DFT results

Task: estimate the TASK result for B_{Ge} in monoclinic Sr2GeO4 (P21/c) (1 in every 4 substituted).
Answer: M_tot per cell 1 μB and maximum spin magnetic moment on a single atom 0.566 μB

Q: What does r2SCAN meta-GGA give for neutral H_{i} in trigonal LiSr3Ru2O9 (P-3) (45-atom supercell)?
A: The density of states N(E) averaged over approximately E_F ± 0.4 eV is 0.558 states/eV per atom.

Task: estimate the rVV10 result for monoclinic HfSn2S2Se4 (C2/m).
Answer: wavenumber of the lowest-lying optical phonon at the Brillouin zone centre (negative if imaginary) 30.99 1/cm

Task: estimate the DFT (PBEsol) result for rhombohedral K3Na3As2PH3 (R3).
Answer: m_h* (harmonic average over directions) 0.915 m0, isotropic shear modulus μ (Hill approximation) 8.85 GPa, polycrystalline Young's modulus (Hill) 22.76 GPa, highest Γ-point phonon frequency of the simulation cell 2126 1/cm, E_mix (ref. KNaPH and KNaAsH, both P3m1) 0.680 meV atom⁻¹ and Poisson's ratio ν_H in the Hill approximation 0.285

Task: estimate the r2SCAN+SOC result for neutral V_{Ba} in cubic BaPt4In (F-43m) (24-atom supercell).
Answer: density of states N(E) averaged over approximately E_F ± 0.4 eV 0.619 states/eV per atom

Q: What does r2SCAN meta-GGA give for Ga_{Si} in triclinic Cu5Si2S7 (P1) (1 in every 4 substituted)?
A: The a is 5.285 angstrom, the lattice parameter b is 6.362 angstrom, the c lattice constant is 8.148 angstrom, the average bond length at the dopant site (4 nearest neighbors) is 2.284 angstrom and the relative change in mean atomic volume is 1.000 %.

Task: estimate the r2SCAN meta-GGA result for Mn2NiPtS4O16 (C2/m).
Answer: maximum spin magnetic moment on a single atom 4.617 μB

Task: estimate the DFT (PBEsol) result for MgYPd (Pnma) (remark: without LO-TO splitting).
Answer: ω_max(Γ) 271 1/cm

Task: estimate the HSE06 hybrid DFT result for Si_{Ga} in orthorhombic Sc2Pt2Ga (Immm) (1 in every 6 substituted).
Answer: density of states N(E) averaged over approximately E_F ± 0.4 eV 0.451 states/eV per atom

Experimentally, NiFe (alloy, Fm-3m) has an ordered moment of 2.6 μB (for Fe, neutron diffuse scattering).
Q: What does MN15-L give for L10 NiFe (P4/mmm)?
A: The density of states N(E) averaged over approximately E_F ± 0.4 eV is 0.606 states/eV per atom, the DOS spin polarization near E_F is -59.32 % and the maximum spin magnetic moment on a single atom is 3.029 μB.

Q: What does rVV10 give for an isolated sheet of monoclinic TaMn2S6 (C2/m) (2L)?
A: The cleaving energy is 0.5 J/m2.

Q: What does r2SCAN meta-GGA give for Te_{Sb} (site 4 of 4) in monoclinic CdIn4Sb4S (Cm) (1 in every 12 substituted)?
A: The a is 7.992 angstrom, the lattice parameter b is 4.611 angstrom, the average bond length at the dopant site (4 nearest neighbors) is 2.926 angstrom and the relative change in mean atomic volume is 0.918 %.

Task: estimate the DFT-LDA result for tetragonal Ga5As4Sb (I-4m2).
Answer: calculated band gap 0.0 eV

Task: estimate the SCAN+rVV10 result for neutral V_{Pd} (site 3 of 4) in tetragonal MgHf2Pd9 (P4/mmm) (24-atom host supercell, chemical potentials taken from the elemental phases) (remark: doubtful: it includes the strain energy of another functional's geometry).
Answer: formation energy E_f 2.3 eV

Q: What does r2SCAN meta-GGA give for the (11-20) surface of CoAu2AgIn (P3m1) (4.3 Å film)?
A: The mean nearest-neighbour distance is 2.656 angstrom, the film thickness (nucleus to nucleus) is 2.854 angstrom and the shortest interatomic distance d_min is 2.579 angstrom.

Task: estimate the HSE06 hybrid DFT result for a neutral H interstitial in RbLiPdF6 (P312) (27-atom cell, from the pure elements).
Answer: formation energy E_f -0.9 eV

Task: estimate the N12-SX result for a (11-20)-oriented trigonal MgCd2HgTe4 surface (P3m1) (film 11.5 angstroms in thickness).
Answer: E_vac − E_CBM 3.6 eV

Task: estimate the HSE06 hybrid DFT result for neutral V_{Te} in orthorhombic Nb5Te (Cmmm) (24-atom supercell).
Answer: density of states N(E) averaged over approximately E_F ± 0.4 eV 0.724 states/eV per atom

Task: estimate the DFT (PBEsol) result for neutral V_{In} in tetragonal Ca4Au5In (P4/mmm) (40-atom host supercell, chemical potentials taken from the elemental phases).
Answer: formation energy E_f 0.8 eV

Q: What does PET-OMat-S (machine-learned potential) give for Cd_{Cu} in triclinic BaCuBiSe3 (P-1) (1 in every 6 substituted)?
A: The substitution energy is -0.1 eV.

Task: estimate the r2SCAN meta-GGA result for a neutral Ca vacancy (7-fold site) in Ca4Ga2Al (R-3m) (28-atom cell, from the pure elements).
Answer: formation energy E_f 1.0 eV

Task: estimate the PET-OMAD-S (machine-learned potential) result for Ti2V2N (P4/mmm) (remark: doubtful: the cell and its end members may not have kept one structure).
Answer: E_mix (ref. Ti4N and V4N, both Pm-3m) 17.13 meV atom⁻¹

Q: What does PET-MAD-S 1.6 (machine-learned potential) give for Te_{P} (site 2 of 3) in monoclinic GaAlNP (Cm) (1 in every 9 substituted)?
A: The substitution energy is 1.5 eV.

Task: estimate the r2SCAN meta-GGA result for tetragonal Nb16CuRh15 (I4/mmm).
Answer: density of states N(E) averaged over approximately E_F ± 0.4 eV 0.824 states/eV per atom